Calculated properties

| Crystal | Symmetry | Functional | Bulk elastic modulus [GPa] | measured |
|---|---|---|---|---|
| orthorhombic Au1 K1 O2 | Pmmm | r2SCAN | 57 | - |
| hexagonal Ge1 Mn1 | P6$_3$/mmc | r2SCAN | 93 | Ge1 Mn1 (cubic B20, P213): bulk modulus = 106 GPa (powder, neutron diffraction under pressure) |
| cubic Cu1 In1 Mn2 | F$\bar{4}$3m | r2SCAN | 93 | - |
| CoRhZn2 | I4/mmm | r2SCAN | 164 | - |
| monoclinic Co1 Fe1 Na2 O6 | C2/m | r2SCAN | 122 | - |
| cubic Bi1 Fe1 O3 | P2$_1$3 | r²SCAN+U | 100 | Bi1 Fe1 O3 (R3c): bulk modulus = 100 GPa (powder, synchrotron XRD in a diamond anvil cell at room temperature) |
| Cs4(CN)Cl3 | Aem2 | r2SCAN | 17 | - |
| Ta2Mn3Fe | P4/mmm | r2SCAN | 175 | - |
| HfMnB4 | P6/mmm | r2SCAN | 228 | - |
| tetragonal Fe1 Sc1 | I4/mcm | PBEsol | 109 | - |
| monoclinic Hf5 N5 Ti1 | C2/m | r2SCAN | 247 | - |
| D019 Ti$_3$Al | - | r2SCAN | 121 | bulk modulus = 113 GPa |
| V6NiGe | Pm-3 | r2SCAN | 200 | - |
| PO | P-1 | r²SCAN+rVV10 | 33 | - |
| WRe3N | P63mc | r2SCAN | 393 | - |
| rhombohedral Co5 Ge1 | R32 | r2SCAN | 200 | - |
| tetragonal Cu3 Ga3 In2 P2 S6 | P$\bar{4}$m2 | r²SCAN+rVV10 | 83 | - |
| tetragonal Be12 Mo1 | I4/mmm | r2SCAN | 144 | - |
| Mg2ZnSeS2 | Cmc21 | r2SCAN | 61 | - |
| monoclinic Fe$_{12}$O$_{15}$(OH)$_6$·H$_2$O | C2 | r²SCAN+U+rVV10 | 86 | - |
| HT-clinoenstatite MgSiO$_3$ | - | r2SCAN | 120 | bulk modulus = 104 GPa (clinoenstatite HP-C2/c, high-pressure phase) |
| Li2Mn5Al3 | R-3m | r2SCAN | 69 | - |
| Fe6Al9Ge | P4/nmm | r2SCAN | 124 | - |
| CrNb5WO4 | P4/mmm | r2SCAN | 229 | - |
| LBO (LiB3O5) | Pna21 | r2SCAN | 88 | - |
| Co8Si | I4/mmm | r2SCAN | 202 | - |
| monoclinic Ca1 O6 V2 | C2/m | r²SCAN+rVV10 | 36 | bulk modulus = 49.1 GPa (powder, high-pressure synchrotron X-ray diffraction) |
| orthorhombic Hf1 O1 Ti2 | Cmmm | r2SCAN | 161 | - |
| α-Mg$_2$P$_2$O$_7$ | - | r2SCAN | 119 | - |
| Ni2MnTe2 | P-3m1 | r2SCAN | 74 | - |
| orthorhombic Se2 V1 | Pnnm | r²SCAN+D4 | 81 | Se2 V1 (1T trigonal, P-3m1): bulk modulus = 46.5 GPa (300 K, high-pressure powder x-ray diffraction) |
| monoclinic As4 Hg1 Zn1 | Pc | r²SCAN+rVV10 | 58 | - |